First-principles data

1. Co4NiSi10 in C2/m: DFT-LDA (remark: doubtful: it includes the strain energy of another functional's geometry) energy of formation -0.59 eV per atom
2. trigonal ordered Cd₀.₅Zn₀.₅S₀.₅Se₀.₅ in P3m1, No. 156, (0001) plane strained biaxially by -2.25%, remaining dimensions unchanged: PBE0 calculated smallest direct gap 2.522 eV [observed: Cd0.5Zn0.5S0.5Se0.5 (wurtzite, P63mc): band gap 2.45 eV (film, 300 K, optical transmission)]